DFT results

crystal & symmetry & case & experimental value & method & remark & result \\
\hline
ScGeBiTe$_{4}$ & - & 2D form, +3% in-plane biaxial strain & - & vdW-DF2 & doubtful & EA 5.50 eV \\
monoclinic C$_{16}$H$_{6}$S$_{6}$ & C2/c & P = 1.5 GPa & C16H6S6 (C2/c) at ambient pressure: volume 12.73 Å³/atom (160 K, diffraction) & PET-MAD-S 1.6+D3(BJ) (machine-learned potential) & - & atomic volume 11.6 Å3/atom \\